Compound	Method	Volume [Å³ per atom]	experiment
L12 Rh₃Th	PET-OMATPES (a learned potential that was trained on r²SCAN), at its own relaxed structure and not DFT's	17.4	volume = 18.17 Å³/atom (diffraction)
mullite-type Ga₄Bi₂O₉	revPBE+D3	13.2	volume = 12.95 Å³/atom (300 K, diffraction)